Relaxed structures from a DFT study of Li on B's site in BP (F-43m)

They can include metastable forms and reference structures, such as a clean host or a free molecule. Learned potentials proposed many of the starting structures, and made any amorphous part.

A periodic cell (B26LiP27, charge -2), relaxed in r2SCAN:
54
Lattice="-6.8043 0 6.8043 0 6.8043 6.8043 -6.8043 6.8043 0" pbc="T T T"
Li -6.804 6.808 0.061
P -3.4 3.403 3.389
P -5.672 5.675 3.379
P -7.934 7.936 3.379
B -9.075 4.533 4.542
B -4.54 4.542 4.536
B -6.803 6.806 4.536
B -9.065 9.069 4.536
P -5.667 3.392 5.662
P -7.939 5.668 5.664
P -3.389 5.669 5.662
P -10.216 7.943 5.662
P -5.668 7.942 5.665
P -7.94 10.22 5.662
B -6.8 4.533 6.808
B -9.075 6.808 6.806
B -4.531 6.802 6.807
B -11.318 9.097 6.824
B -6.808 9.077 6.807
B -9.094 11.318 6.826
P -7.934 3.387 7.929
P -10.22 5.675 7.93
P -5.666 5.669 7.937
P -7.941 7.941 7.939
P -3.386 7.936 7.93
P -10.207 10.207 7.919
P -5.674 10.224 7.928
P -12.388 8.023 8.003
P -8.024 12.393 8.002
B -9.066 4.542 9.063
B -11.323 6.826 9.093
B -6.804 6.804 9.08
B -13.587 9.089 9.09
B -9.074 9.076 9.084
B -4.541 9.07 9.063
B -11.339 11.339 9.085
B -6.824 11.326 9.09
B -9.09 13.589 9.094
P -7.94 5.67 10.211
P -10.2 7.921 10.211
P -5.668 7.941 10.21
P -12.493 10.212 10.21
P -7.918 10.201 10.211
P -10.212 12.493 10.212
B -9.08 6.829 11.334
B -11.337 9.077 11.346
B -6.826 9.08 11.337
B -13.585 11.335 11.336
B -11.332 13.587 11.336
P -7.986 7.986 12.41
P -12.428 12.43 12.411
P -10.206 10.206 12.49
B -9.074 9.077 13.584
B -11.337 11.34 13.583

A periodic cell (B26LiP27), relaxed in r2SCAN:
54
Lattice="-6.8043 0 6.8043 0 6.8043 6.8043 -6.8043 6.8043 0" pbc="T T T"
B -2.287 0.008 2.283
B -0.004 2.291 2.288
B -6.8 4.519 2.283
B -4.513 6.799 2.289
P -3.402 3.402 3.395
P -5.669 5.671 3.408
P -7.939 7.939 3.408
B -2.269 2.271 4.539
B -4.536 4.533 4.539
B -6.804 6.805 4.537
P -5.681 3.397 5.661
P -7.941 5.669 5.666
P -3.399 5.681 5.66
P -10.21 7.928 5.661
P -5.667 7.941 5.666
P -7.928 10.211 5.661
B -4.543 2.261 6.772
B -6.807 4.535 6.803
B -2.259 4.546 6.771
Li -13.592 6.822 6.835
B -9.075 6.802 6.803
B -4.534 6.807 6.803
B -6.801 9.075 6.802
P -7.941 3.396 7.927
P -10.212 5.666 7.927
P -5.673 5.674 7.929
P -7.935 7.936 7.929
P -3.396 7.944 7.926
P -5.667 10.213 7.926
P -10.206 10.208 7.961
P -12.348 8.065 8.104
P -8.057 12.357 8.089
B -9.071 4.538 9.064
B -4.545 4.545 9.072
B -6.805 6.805 9.069
B -9.064 9.064 9.072
B -4.539 9.072 9.064
P -7.937 5.67 10.203
P -10.191 7.931 10.223
P -5.672 7.939 10.202
P -12.484 10.219 10.221
P -7.928 10.197 10.218
P -10.219 12.482 10.22
B -6.789 4.53 11.32
B -9.079 6.815 11.319
B -4.529 6.794 11.318
B -11.335 9.077 11.339
B -6.82 9.079 11.318
B -9.076 11.337 11.338
P -8.001 8.002 12.407
P -12.414 12.41 12.407
P -10.206 10.207 12.493
B -9.081 9.082 13.579
B -11.332 11.332 13.579

A periodic cell (B26LiP27, net moment 2 μB), relaxed in r2SCAN:
54
Lattice="-6.8043 0 6.8043 0 6.8043 6.8043 -6.8043 6.8043 0" pbc="T T T"
Li -6.797 6.812 0.099
B -2.288 0.01 2.283
B -0.007 2.291 2.284
B -6.797 4.516 2.283
B -4.514 6.796 2.285
P -3.402 3.403 3.39
P -5.672 5.674 3.394
P -7.936 7.937 3.394
B -2.267 2.268 4.533
B -9.074 4.535 4.539
B -4.537 4.538 4.533
B -6.804 6.805 4.534
P -5.673 3.404 5.66
P -7.938 5.671 5.663
P -3.402 5.674 5.66
P -10.206 7.936 5.66
P -5.67 7.939 5.663
P -7.934 10.206 5.66
B -4.516 2.291 6.789
B -6.803 4.538 6.803
B -2.286 4.517 6.789
B -9.072 6.805 6.803
B -4.536 6.805 6.803
B -6.804 9.073 6.803
P -7.939 3.401 7.924
P -10.209 5.669 7.924
P -5.672 5.674 7.93
P -7.936 7.936 7.929
P -3.399 7.941 7.924
P -10.205 10.209 7.942
P -5.669 10.209 7.924
P -12.329 8.086 8.081
P -8.077 12.335 8.073
B -9.07 4.538 9.065
B -4.542 4.542 9.074
B -6.804 6.805 9.072
B -9.066 9.069 9.074
B -4.538 9.072 9.065
P -7.938 5.67 10.198
P -10.194 7.935 10.215
P -5.67 7.94 10.198
P -12.481 10.217 10.214
P -7.931 10.198 10.213
P -10.217 12.479 10.214
B -6.8 4.534 11.33
B -9.073 6.805 11.331
B -4.535 6.805 11.331
B -11.338 9.075 11.344
B -6.808 9.076 11.33
P -8.01 8.014 12.391
P -12.402 12.399 12.39
P -10.206 10.207 12.486
B -9.078 9.08 13.593
B -11.334 11.334 13.593

A periodic cell (B26LiP27, charge +2), relaxed in r2SCAN with forces of up to 0.12 eV/Å left:
54
Lattice="-6.8043 0 6.8043 0 6.8043 6.8043 -6.8043 6.8043 0" pbc="T T T"
B -0.016 2.261 2.248
B -4.551 6.787 2.243
B -2.272 0.041 2.289
B -4.523 2.283 2.286
B -6.77 4.53 2.294
P -3.388 3.418 3.412
P -5.662 5.684 3.421
P -7.928 7.948 3.422
B -4.518 0.039 4.541
B -6.778 2.292 4.539
B -4.522 4.55 4.542
B -6.796 6.814 4.546
B -9.06 9.09 4.543
B -9.066 4.544 4.55
P -5.662 3.432 5.671
P -7.93 5.682 5.676
P -3.419 5.699 5.681
P -10.18 7.95 5.673
P -5.662 7.947 5.676
P -7.911 10.19 5.682
Li -0.954 5.857 5.853
B -9.076 2.296 6.826
B -4.544 2.264 6.771
B -11.311 4.532 6.827
B -6.796 4.554 6.812
B -9.058 6.814 6.812
B -4.533 6.824 6.821
B -6.785 9.076 6.822
B -9.084 11.329 6.818
P -7.933 3.428 7.94
P -10.183 5.677 7.939
P -5.667 5.688 7.941
P -7.923 7.942 7.941
P -3.401 7.955 7.945
P -5.656 10.208 7.946
P -12.426 7.996 7.99
P -10.22 10.195 7.984
P -8.041 12.369 8.141
B -9.063 4.548 9.087
B -4.541 4.552 9.076
B -6.786 6.824 9.08
B -9.057 9.071 9.076
P -7.918 5.689 10.191
P -10.213 7.964 10.199
P -5.66 7.954 10.212
P -12.454 10.195 10.196
P -7.944 10.204 10.229
P -10.215 12.464 10.231
B -9.077 6.843 11.324
B -11.334 9.081 11.348
B -13.563 11.335 11.326
P -7.982 8.081 12.449
P -12.331 12.412 12.436
P -10.199 10.212 12.488

A periodic cell (B26LiP27, charge +2, net moment 2 μB), relaxed in r2SCAN with forces of up to 0.14 eV/Å left:
54
Lattice="-6.8043 0 6.8043 0 6.8043 6.8043 -6.8043 6.8043 0" pbc="T T T"
B -4.51 4.531 0.024
B -2.274 0.033 2.3
B -4.523 2.281 2.283
B -0.012 2.266 2.264
B -6.775 4.526 2.304
B -4.547 6.791 2.26
P -3.39 3.415 3.412
P -5.662 5.679 3.427
P -7.928 7.951 3.427
B -4.511 0.031 4.532
B -6.77 2.296 4.534
B -4.52 4.547 4.547
B -9.065 9.087 4.547
B -9.065 4.543 4.554
B -6.796 6.814 4.551
B -4.531 9.081 4.551
P -5.662 3.429 5.675
P -7.928 5.682 5.681
P -3.419 5.695 5.684
P -10.182 7.946 5.676
P -5.664 7.946 5.681
P -7.917 10.189 5.685
Li -0.944 5.862 5.858
B -9.075 2.299 6.828
B -4.554 2.252 6.771
B -6.797 4.551 6.815
B -9.063 6.81 6.815
B -4.529 6.827 6.825
B -6.786 9.078 6.825
B -9.081 11.332 6.819
P -7.931 3.425 7.945
P -10.188 5.678 7.944
P -5.664 5.685 7.94
P -7.927 7.943 7.94
P -3.395 7.955 7.948
P -5.657 10.212 7.949
P -12.447 7.977 7.988
P -10.217 10.198 7.979
P -7.994 12.414 8.106
B -9.066 4.546 9.085
B -4.538 4.552 9.079
B -6.788 6.822 9.075
B -9.058 9.072 9.079
P -7.921 5.69 10.186
P -5.66 7.949 10.208
P -10.22 7.966 10.198
P -12.453 10.2 10.202
P -7.941 10.21 10.224
P -10.199 12.47 10.221
B -9.085 6.839 11.322
B -13.581 11.328 11.324
P -8.008 8.101 12.41
P -12.317 12.399 12.407
P -10.199 10.215 12.487

A periodic cell (B26LiP27, charge -1, net moment 1 μB), relaxed in r2SCAN:
54
Lattice="-6.8043 0 6.8043 0 6.8043 6.8043 -6.8043 6.8043 0" pbc="T T T"
Li -6.795 6.796 0.025
B -9.087 6.799 2.288
P -3.397 3.401 3.389
P -5.665 5.67 3.393
P -7.933 7.936 3.393
B -9.07 4.532 4.537
B -4.532 4.535 4.537
B -6.799 6.803 4.536
B -9.066 9.071 4.536
P -5.671 3.393 5.658
P -7.935 5.668 5.663
P -3.39 5.675 5.658
P -10.208 7.933 5.658
P -5.664 7.939 5.663
P -7.928 10.213 5.659
B -4.526 2.274 6.795
B -6.799 4.532 6.803
B -2.269 4.529 6.795
B -9.071 6.803 6.803
B -4.528 6.803 6.803
B -6.8 9.074 6.803
P -7.933 3.39 7.923
P -10.211 5.667 7.925
P -5.666 5.67 7.93
P -7.933 7.937 7.93
P -3.387 7.938 7.924
P -10.202 10.205 7.935
P -5.665 10.216 7.924
P -12.372 8.034 8.051
P -8.033 12.376 8.053
B -9.064 4.537 9.061
B -4.536 4.538 9.075
B -11.316 6.807 9.091
B -6.799 6.803 9.072
B -13.599 9.089 9.089
B -9.064 9.068 9.075
B -4.534 9.069 9.061
B -6.805 11.321 9.09
P -7.934 5.668 10.201
P -10.193 7.925 10.211
P -5.665 7.939 10.202
P -12.485 10.211 10.209
P -7.92 10.198 10.21
P -10.21 12.486 10.211
B -9.076 6.82 11.322
B -11.333 9.074 11.34
B -6.818 9.079 11.324
B -13.586 11.33 11.322
B -11.326 13.592 11.321
P -7.991 7.995 12.402
P -12.407 12.41 12.396
P -10.201 10.204 12.486
B -9.073 9.078 13.578
B -11.328 11.331 13.58

A periodic cell (B26LiP27, charge +1, net moment 1 μB), relaxed in r2SCAN with forces of up to 0.16 eV/Å left:
54
Lattice="-6.8043 0 6.8043 0 6.8043 6.8043 -6.8043 6.8043 0" pbc="T T T"
B -4.552 6.794 2.249
B -2.275 0.028 2.296
B -4.526 2.279 2.282
B -0.009 2.259 2.253
B -6.78 4.528 2.298
P -3.389 3.416 3.408
P -5.66 5.68 3.421
P -7.931 7.949 3.421
B -6.794 2.297 4.533
B -9.069 4.542 4.547
B -4.52 4.547 4.545
B -11.315 6.824 4.534
B -6.796 6.814 4.548
B -9.062 9.09 4.547
P -5.666 3.426 5.67
P -7.933 5.679 5.674
P -3.413 5.697 5.681
P -10.186 7.945 5.671
P -5.661 7.948 5.676
P -7.912 10.194 5.681
Li -0.939 5.867 5.868
B -4.559 2.249 6.771
B -9.075 2.295 6.809
B -11.314 4.534 6.81
B -6.799 4.551 6.814
B -9.061 6.812 6.814
B -4.53 6.825 6.825
B -6.785 9.078 6.825
B -9.079 11.332 6.82
P -7.935 3.42 7.941
P -10.191 5.674 7.94
P -5.665 5.683 7.941
P -7.927 7.944 7.942
P -3.392 7.957 7.943
P -5.654 10.217 7.944
P -12.457 7.964 7.974
P -10.219 10.196 7.976
P -7.993 12.417 8.109
B -9.061 4.55 9.085
B -4.538 4.549 9.08
B -6.787 6.823 9.08
B -9.06 9.073 9.079
P -7.918 5.689 10.196
P -10.213 7.957 10.202
P -5.661 7.952 10.218
P -12.461 10.197 10.199
P -7.934 10.209 10.225
P -10.209 12.478 10.227
B -9.08 6.851 11.326
B -11.333 9.081 11.347
B -13.554 11.333 11.328
P -7.952 8.056 12.468
P -10.2 10.214 12.491
P -12.362 12.451 12.462

A periodic cell (B26LiP27, charge +1, net moment 1 μB), relaxed in r2SCAN with forces of up to 0.15 eV/Å left:
54
Lattice="-6.8043 0 6.8043 0 6.8043 6.8043 -6.8043 6.8043 0" pbc="T T T"
Li -6.777 6.818 0.121
P -3.417 3.424 3.373
P -5.686 5.694 3.386
P -7.953 7.957 3.389
B -2.284 2.292 4.513
B -4.551 4.556 4.512
B -6.819 6.825 4.513
P -5.693 3.428 5.641
P -7.953 5.691 5.645
P -3.422 5.699 5.641
P -10.218 7.953 5.643
P -5.684 7.959 5.645
P -7.946 10.224 5.643
B -4.544 2.3 6.745
B -2.291 4.549 6.744
B -6.82 4.559 6.781
B -9.086 6.824 6.779
B -4.551 6.828 6.781
B -6.816 9.092 6.78
P -7.955 3.425 7.905
P -10.219 5.69 7.903
P -5.688 5.696 7.907
P -7.949 7.955 7.907
P -3.416 7.963 7.904
P -5.684 10.228 7.906
P -10.22 10.229 7.954
P -12.308 8.153 8.115
P -8.127 12.324 8.098
B -9.088 4.558 9.043
B -6.818 6.826 9.044
B -4.549 9.095 9.043
B -6.834 2.317 9.068
B -4.563 4.57 9.052
B -11.33 6.807 9.067
B -2.304 6.843 9.064
B -9.073 9.082 9.053
B -6.804 11.34 9.061
P -7.952 5.692 10.172
P -10.199 7.961 10.209
P -5.686 7.962 10.171
P -12.488 10.245 10.208
P -7.947 10.21 10.205
P -10.238 12.494 10.206
B -6.825 4.557 11.303
B -9.083 6.817 11.308
B -4.551 6.837 11.301
B -11.35 9.096 11.323
B -6.815 9.09 11.307
B -9.088 11.357 11.32
P -8.006 8.014 12.387
P -12.418 12.418 12.36
P -10.218 10.225 12.472
B -9.085 9.093 13.568
B -11.35 11.356 13.571

A periodic cell (B26LiP27), relaxed in r2SCAN with forces of up to 0.12 eV/Å left:
54
Lattice="-6.8043 0 6.8043 0 6.8043 6.8043 -6.8043 6.8043 0" pbc="T T T"
B -2.234 0.021 2.232
B -6.767 4.551 2.234
P -3.377 3.409 3.368
P -5.638 5.683 3.381
P -7.909 7.952 3.381
B -2.244 2.279 4.513
B -9.044 4.547 4.502
B -4.51 4.54 4.514
B -6.775 6.816 4.512
P -5.658 3.405 5.638
P -7.911 5.681 5.64
P -3.374 5.687 5.633
P -10.185 7.935 5.636
P -5.638 7.953 5.639
P -7.902 10.217 5.633
Li -6.612 0.172 6.738
B -2.222 4.563 6.745
B -4.517 2.27 6.752
B -6.779 4.545 6.778
B -9.047 6.813 6.778
B -4.507 6.817 6.776
B -6.775 9.084 6.775
P -7.912 3.409 7.903
P -10.183 5.679 7.902
P -5.645 5.686 7.904
P -7.906 7.946 7.903
P -3.368 7.956 7.897
P -10.173 10.223 7.931
P -5.637 10.222 7.897
P -7.965 12.428 7.983
P -12.296 8.098 8.134
B -9.043 4.547 9.042
B -4.511 4.559 9.045
B -6.78 6.812 9.045
B -9.032 9.08 9.044
B -4.512 9.079 9.036
B -6.78 2.315 9.081
B -11.275 6.809 9.084
P -7.912 5.682 10.181
P -10.156 7.947 10.201
P -5.646 7.948 10.174
P -12.45 10.237 10.198
P -7.896 10.226 10.174
P -10.173 12.498 10.176
B -6.762 4.535 11.293
B -9.057 6.826 11.295
B -4.497 6.804 11.285
B -11.306 9.09 11.317
B -6.794 9.093 11.287
P -7.999 8.016 12.371
P -12.38 12.394 12.369
P -10.175 10.22 12.463
B -9.055 9.097 13.556
B -11.298 11.338 13.557

A periodic cell (B26LiP27), relaxed in r2SCAN with forces of up to 0.17 eV/Å left:
54
Lattice="-6.8043 0 6.8043 0 6.8043 6.8043 -6.8043 6.8043 0" pbc="T T T"
B -4.524 2.281 2.275
B -0.005 2.254 2.258
B -6.789 4.527 2.305
B -9.078 6.821 2.304
B -4.558 6.8 2.253
P -3.389 3.416 3.41
P -5.658 5.675 3.425
P -7.936 7.951 3.425
B -6.808 2.301 4.523
B -9.071 4.54 4.542
B -11.308 6.805 4.522
B -4.519 4.546 4.555
B -6.797 6.813 4.554
B -9.063 9.093 4.556
P -5.671 3.415 5.667
P -7.937 5.675 5.675
P -3.402 5.698 5.683
P -10.196 7.94 5.668
P -5.66 7.948 5.678
P -7.909 10.207 5.682
Li -0.917 5.888 5.894
B -4.582 2.225 6.776
B -9.071 2.293 6.789
B -11.319 4.539 6.789
B -6.798 4.547 6.815
B -9.065 6.812 6.815
B -4.526 6.824 6.826
B -6.785 9.082 6.826
B -9.07 11.342 6.832
P -7.938 3.412 7.938
P -10.201 5.672 7.937
P -5.664 5.681 7.942
P -7.929 7.945 7.942
P -3.38 7.957 7.941
P -5.653 10.228 7.94
P -12.507 7.917 7.959
P -10.221 10.194 7.968
P -7.941 12.468 8.094
B -4.538 4.545 9.081
B -9.061 4.55 9.083
B -6.788 6.822 9.082
B -9.064 9.073 9.08
P -7.92 5.688 10.202
P -10.216 7.948 10.201
P -5.657 7.953 10.218
P -12.47 10.195 10.2
P -7.927 10.211 10.219
P -10.205 12.486 10.219
B -9.079 6.864 11.326
B -11.333 9.081 11.346
B -13.542 11.336 11.328
P -7.918 8.033 12.48
P -10.2 10.215 12.492
P -12.387 12.489 12.475

A periodic cell (B63LiP64), relaxed in r2SCAN:
128
Lattice="-9.0723 0 9.0723 0 9.0723 9.0723 -9.0723 9.0723 0" pbc="T T T"
B -2.254 0.024 2.256
B -4.533 2.266 2.266
B -9.064 6.784 2.287
B -4.538 6.806 2.266
P -3.402 3.402 3.4
P -5.669 5.67 3.402
P -7.933 7.943 3.404
P -10.194 10.215 3.401
B -4.535 0.011 4.533
B -2.268 2.266 4.534
B -4.537 4.535 4.539
B -11.332 6.808 4.533
B -6.805 6.805 4.536
B -9.07 9.073 4.535
B -9.071 13.608 4.537
P -5.675 3.4 5.674
P -7.94 5.672 5.671
P -3.401 5.672 5.671
P -10.204 7.942 5.671
P -5.669 7.941 5.669
P -12.474 10.205 5.673
P -7.937 10.206 5.669
P -10.207 12.47 5.668
B -6.813 0.015 6.808
B -11.342 4.545 6.802
B -6.809 4.537 6.807
B -13.608 6.805 6.809
B -9.074 6.806 6.805
B -4.533 6.809 6.806
B -11.341 9.07 6.806
B -6.802 9.074 6.804
B -13.615 11.335 6.808
B -9.07 11.338 6.804
B -11.341 13.602 6.803
B -6.803 13.607 6.803
P -7.945 3.399 7.941
P -10.207 5.673 7.938
P -5.672 5.673 7.937
P -12.476 7.941 7.941
P -7.938 7.941 7.935
P -3.398 7.948 7.933
P -10.206 10.206 7.936
P -5.667 10.207 7.936
P -12.477 12.469 7.937
P -7.937 12.47 7.938
P -10.206 14.728 7.933
P -14.755 10.208 7.953
Li -9.029 0.031 9.043
B -6.789 2.301 9.088
B -9.074 4.54 9.073
B -4.532 4.54 9.068
B -11.342 6.806 9.071
B -6.805 6.808 9.071
B -2.277 6.791 9.063
B -13.613 9.072 9.075
B -9.072 9.073 9.072
B -4.532 9.075 9.07
B -11.341 11.337 9.072
B -6.802 11.338 9.07
B -9.071 13.605 9.072
B -4.538 13.607 9.07
B -6.778 15.846 9.073
P -10.206 3.403 10.204
P -12.476 5.671 10.203
P -7.94 5.674 10.205
P -14.748 7.944 10.209
P -10.208 7.939 10.205
P -5.67 7.944 10.202
P -12.476 10.206 10.207
P -7.937 10.207 10.204
P -3.396 10.216 10.192
P -14.736 12.488 10.202
P -10.205 12.469 10.205
P -5.668 12.471 10.204
P -12.486 14.725 10.199
P -7.932 14.727 10.208
P -16.931 10.297 10.318
P -10.298 16.87 10.31
B -11.34 4.538 11.338
B -6.804 4.544 11.339
B -9.073 6.807 11.34
B -4.531 6.809 11.329
B -11.341 9.073 11.341
B -6.805 9.072 11.339
B -13.611 11.342 11.338
B -9.073 11.337 11.341
B -11.337 13.611 11.336
B -6.801 13.601 11.343
B -15.85 9.093 11.37
B -18.125 11.385 11.372
P -10.208 5.672 12.472
P -12.476 7.94 12.473
P -7.94 7.941 12.473
P -14.73 10.199 12.488
P -10.209 10.207 12.476
P -5.673 10.208 12.472
P -17.015 12.493 12.489
P -12.477 12.474 12.469
P -7.938 12.471 12.475
P -14.74 14.742 12.468
P -10.201 14.725 12.486
P -12.475 17.002 12.475
B -11.338 6.808 13.609
B -6.807 6.803 13.604
B -13.608 9.082 13.608
B -9.074 9.073 13.609
B -15.876 11.343 13.608
B -11.343 11.347 13.605
B -6.809 11.336 13.612
B -13.607 13.614 13.607
B -9.073 13.612 13.603
P -10.209 7.943 14.745
P -12.488 10.201 14.726
P -7.953 10.211 14.749
P -14.742 12.47 14.74
P -10.205 12.493 14.728
P -17.015 14.717 14.721
P -12.473 14.744 14.739
P -14.742 16.999 14.739
B -11.366 9.099 15.847
B -18.141 15.842 15.843
B -13.607 11.344 15.875
B -9.096 11.378 15.851
P -10.298 10.294 16.922
P -16.909 16.841 16.9
P -12.485 12.491 17.012
P -14.725 14.719 17.014
B -11.365 11.38 18.124

A periodic cell (B63LiP64, charge +1, net moment 1 μB), relaxed in r2SCAN:
128
Lattice="-9.0723 0 9.0723 0 9.0723 9.0723 -9.0723 9.0723 0" pbc="T T T"
B -4.537 4.535 0
B -6.774 6.776 0.008
B -2.267 0.026 2.277
B -4.533 2.268 2.268
B -0.014 2.267 2.255
B -6.799 4.529 2.272
B -9.057 6.774 2.301
B -4.536 6.804 2.269
B -6.819 9.066 2.254
P -3.401 3.405 3.401
P -5.668 5.67 3.402
P -7.935 7.936 3.412
P -10.206 10.214 3.411
B -4.534 0.011 4.534
B -6.805 2.266 4.537
B -2.27 2.271 4.539
B -9.07 4.535 4.534
B -4.537 4.535 4.538
B -0.005 4.528 4.528
B -11.335 6.805 4.537
B -6.801 6.802 4.54
B -2.27 6.806 4.536
B -9.072 9.072 4.536
B -6.812 11.335 4.526
P -5.672 3.402 5.671
P -7.939 5.672 5.67
P -3.401 5.673 5.67
P -10.204 7.941 5.672
P -5.67 7.941 5.668
P -12.473 10.208 5.672
P -7.94 10.204 5.671
P -10.207 12.472 5.671
B -6.794 0.019 6.796
B -9.083 2.305 6.777
B -4.536 2.268 6.804
B -11.342 4.542 6.801
B -6.803 4.54 6.804
B -2.271 4.534 6.802
B -13.606 6.804 6.806
B -9.073 6.804 6.804
B -4.533 6.806 6.803
B -11.341 9.07 6.804
B -6.803 9.073 6.805
B -9.072 11.339 6.805
B -6.802 13.603 6.802
P -7.946 3.41 7.928
P -10.208 5.673 7.936
P -5.672 5.674 7.937
P -12.475 7.94 7.939
P -7.94 7.94 7.936
P -3.42 7.958 7.939
P -14.741 10.208 7.936
P -10.206 10.204 7.936
P -5.671 10.21 7.936
P -12.474 12.471 7.937
P -7.936 12.469 7.938
P -10.199 14.715 7.942
Li -0.94 8.14 8.128
B -6.829 2.256 9.049
B -11.361 2.305 9.062
B -9.075 4.539 9.07
B -4.544 4.527 9.063
B -11.342 6.804 9.071
B -6.805 6.807 9.071
B -13.611 9.07 9.07
B -9.072 9.072 9.072
B -4.538 9.083 9.079
B -11.339 11.337 9.071
B -6.801 11.339 9.073
B -9.063 13.601 9.08
B -11.352 15.863 9.096
P -10.215 3.411 10.201
P -12.475 5.672 10.205
P -7.943 5.674 10.201
P -14.739 7.936 10.206
P -10.207 7.939 10.203
P -5.673 7.944 10.203
P -17.004 10.223 10.23
P -12.475 10.203 10.201
P -7.937 10.207 10.204
P -3.396 10.217 10.199
P -14.76 12.463 10.203
P -10.205 12.468 10.205
P -5.667 12.473 10.205
P -12.494 14.721 10.22
P -7.93 14.731 10.211
P -10.258 16.916 10.361
B -11.342 4.541 11.342
B -6.813 4.533 11.331
B -9.073 6.807 11.339
B -4.54 6.807 11.336
B -11.34 9.072 11.339
B -6.804 9.073 11.339
B -13.619 11.332 11.33
B -9.071 11.338 11.34
B -11.34 13.602 11.34
P -10.207 5.673 12.472
P -12.477 7.942 12.471
P -7.939 7.943 12.469
P -14.756 10.199 12.463
P -10.208 10.209 12.47
P -5.671 10.208 12.472
P -17.015 12.47 12.466
P -12.486 12.467 12.467
P -7.937 12.472 12.474
P -14.747 14.735 12.467
P -10.211 14.718 12.494
P -12.482 16.997 12.483
B -6.806 6.804 13.599
B -13.621 9.077 13.596
B -9.066 9.081 13.602
B -11.344 11.344 13.6
B -13.611 13.609 13.603
P -10.205 7.955 14.721
P -12.498 10.215 14.717
P -7.944 10.215 14.746
P -14.746 12.468 14.733
P -10.211 12.489 14.727
P -16.999 14.72 14.719
P -12.476 14.74 14.739
P -14.736 16.997 14.732
B -11.363 9.131 15.849
B -13.612 11.345 15.873
B -18.115 15.858 15.852
P -10.228 10.313 16.981
P -12.485 12.489 17.006
P -14.725 14.721 17.006
P -16.872 16.919 16.952

A periodic cell (B63LiP64, charge -2), relaxed in r2SCAN:
128
Lattice="-9.0723 0 9.0723 0 9.0723 9.0723 -9.0723 9.0723 0" pbc="T T T"
P -3.4 3.399 3.402
P -5.671 5.671 3.401
P -7.938 7.94 3.39
P -10.203 10.204 3.39
B -4.536 4.535 4.538
B -11.341 6.805 4.535
B -6.808 6.809 4.535
B -9.071 9.072 4.53
B -11.334 11.334 4.535
P -5.671 3.398 5.673
P -7.938 5.666 5.667
P -3.399 5.671 5.673
P -10.204 7.94 5.668
P -5.666 7.938 5.667
P -12.479 10.205 5.667
P -7.939 10.206 5.668
P -10.206 12.478 5.666
B -6.809 4.534 6.81
B -13.609 6.805 6.803
B -9.071 6.804 6.803
B -4.534 6.809 6.81
B -11.341 9.073 6.803
B -6.803 9.073 6.803
B -13.61 11.334 6.811
B -9.072 11.343 6.804
B -11.334 13.61 6.811
P -7.94 3.39 7.94
P -10.206 5.669 7.939
P -5.666 5.665 7.939
P -12.476 7.939 7.94
P -7.937 7.938 7.939
P -3.389 7.94 7.939
P -14.755 10.204 7.941
P -10.207 10.208 7.939
P -5.668 10.206 7.939
P -12.479 12.478 7.94
P -7.939 12.478 7.94
P -10.204 14.756 7.94
B -9.072 4.532 9.072
B -11.342 6.804 9.073
B -6.802 6.803 9.073
B -13.615 9.072 9.073
B -9.072 9.073 9.074
B -4.53 9.072 9.071
B -11.342 11.343 9.074
B -6.803 11.343 9.073
B -15.855 11.364 9.094
B -13.608 13.609 9.086
B -9.072 13.617 9.073
B -11.363 15.855 9.094
Li -9.071 18.137 9.076
P -10.204 3.391 10.204
P -12.477 5.666 10.207
P -7.94 5.668 10.205
P -14.754 7.939 10.206
P -10.207 7.937 10.209
P -5.667 7.94 10.205
P -12.477 10.205 10.206
P -7.937 10.207 10.209
P -3.39 10.204 10.204
P -14.732 12.485 10.195
P -10.204 12.478 10.205
P -5.665 12.478 10.207
P -12.484 14.733 10.195
P -7.938 14.756 10.206
P -16.928 10.288 10.288
P -10.29 16.926 10.291
B -11.335 4.533 11.336
B -13.61 6.809 11.336
B -9.072 6.803 11.343
B -11.342 9.073 11.342
B -6.802 9.071 11.342
B -13.61 11.342 11.341
B -9.073 11.343 11.342
B -4.533 11.334 11.336
B -15.876 13.608 11.341
B -11.341 13.611 11.341
B -6.809 13.611 11.336
B -13.607 15.877 11.341
B -15.853 9.095 11.363
B -18.123 11.364 11.362
B -9.093 15.854 11.364
B -11.362 18.124 11.362
P -10.206 5.665 12.479
P -12.477 7.938 12.478
P -7.94 7.939 12.477
P -14.731 10.197 12.486
P -10.206 10.206 12.477
P -5.665 10.204 12.479
P -17.021 12.485 12.484
P -12.474 12.474 12.472
P -7.938 12.478 12.479
P -14.744 14.745 12.472
P -10.196 14.732 12.485
P -12.483 17.023 12.483
B -11.336 6.809 13.611
B -13.608 9.083 13.609
B -9.073 9.072 13.614
B -15.876 11.342 13.607
B -11.342 11.343 13.61
B -6.809 11.334 13.611
B -18.132 13.609 13.609
B -13.609 13.61 13.608
B -9.083 13.609 13.609
B -15.875 15.877 13.61
B -13.608 18.131 13.609
P -12.486 10.198 14.731
P -14.744 12.474 14.743
P -10.196 12.486 14.732
P -17.02 14.733 14.732
P -12.473 14.745 14.744
P -14.733 17.022 14.733
P -10.205 7.939 14.755
P -7.94 10.204 14.754
B -11.363 9.095 15.853
B -13.607 11.342 15.876
B -9.094 11.364 15.854
B -15.876 13.61 15.876
B -11.341 13.608 15.875
B -18.123 15.855 15.853
B -15.854 18.124 15.854
P -10.286 10.287 16.93
P -16.926 16.927 16.926
P -12.485 12.486 17.02
P -14.731 14.732 17.02
B -11.362 11.364 18.122
B -13.608 13.609 18.134
B -15.853 15.855 18.123
